{"compound": "IrCo", "space_group": "Pnma", "system": "(0 0 1) surface plane, 10.3 Å thin film", "method": "r2SCAN+rVV10", "net magnetic moment μ [μB per atom]": 1.3}
{"compound": "Ba3Ti2MnO9", "space_group": "P-3m1", "system": "V_Ba (q = 0) center (site 2 of 2), 30-atom supercell", "method": "r2SCAN", "mean outward relaxation of the nearest neighbours around the defect [angstrom]": 0.007, "greatest distance moved by any host atom [angstrom]": 0.282}
{"compound": "Ta2Nb2W7Mo", "space_group": "P3m1", "system": "Hf_Nb center (14-fold site), site fraction 1/6", "method": "PET-MAD-S 1.6 (machine-learned potential)", "energy of substitution [eV]": 0.1}
{"compound": "InAu2Bi", "space_group": "Pmmn", "system": "V_In (q = 0) center, 32-atom supercell", "method": "HSE06", "DOS near EF (about ±0.4 eV) [states/eV per atom]": 0.342}
{"compound": "Ru5Rh", "space_group": "R32", "system": "neutral Rh vacancy, 24-atom cell", "method": "r2SCAN", "mean outward relaxation of the nearest neighbours around the defect [angstrom]": -0.033, "greatest distance moved by any host atom [angstrom]": 0.048}
{"compound": "Ge15C", "space_group": "P1", "system": "V_Ge (q = 0) center (site 2 of 15), Ge-rich case, periodic cell with 32 atoms", "method": "PBEsol", "defect formation energy [eV]": 2.5}
{"compound": "Mo2Ga2C", "space_group": "P6_3/mmc", "system": "Al_Mo center, site fraction 1/16", "method": "PET-MAD-S 1.6 (machine-learned potential)", "energy of substitution [eV]": 0.5}
{"compound": "ZrSn4S7Se3", "space_group": "P3m1", "method": "r2SCAN+D3(BJ)", "lattice parameter along the a axis [angstrom]": 3.707, "cell parameter along the c axis [angstrom]": 30.06}
{"compound": "Mg2CuTeO6", "space_group": "P1", "system": "V_O (q = 0) center (site 1 of 6), 30-atom cell, chemical potentials of the pure elements", "method": "PBEsol", "defect formation energy [eV]": 2.6}
{"compound": "CeIr2Ge2", "space_group": "P4/nmm", "method": "SevenNet-l3i5 (machine-learned potential)", "V/N [Å^3/atom]": 18, "measured": "volume = 18.14 Å³/atom (diffraction)"}
{"compound": "Ti2RhPtCuAgAl2", "space_group": "I-4", "method": "r2SCAN+SOC", "V/N [Å^3/atom]": 15}
{"compound": "LaIrAl3", "space_group": "I4mm", "system": "(100) surface, 4.3 Å film", "method": "vdW-DF-C09", "remark": "doubtful: it includes the strain energy of another functional's geometry", "surface formation energy [J/m2]": 1.7}
{"compound": "SiO2 (silicon dioxide)", "space_group": "P6_322", "system": "Au_Si center, site fraction 1/12", "method": "PBEsol+SOC", "remark": "doubtful: the moment doesn't fit the electron count, so bands are partly filled on this k-mesh", "total spin magnetic moment of the cell [Bohr magnetons]": 2.678, "maximum local spin moment [Bohr magnetons]": 0.908, "maximum on-site orbital magnetic moment (absolute value) [Bohr magnetons]": 0.355}
{"compound": "LiPtIn2", "space_group": "Fm-3m", "system": "V_Li (q = 0) center, 32-atom supercell", "method": "LDA", "DOS near EF (about ±0.4 eV) [states/eV per atom]": 0.259}
{"compound": "Ti6AuAs2", "space_group": "P31m", "system": "neutral Ti vacancy (6-fold site), 27-atom cell, from the pure elements", "method": "PET-OMat-S (machine-learned potential)", "defect formation energy [eV]": 0.8}
{"compound": "Nb4AlGeC2", "space_group": "P-6m2", "method": "vdW-DF3-opt2", "computed band gap [eV]": 0.0}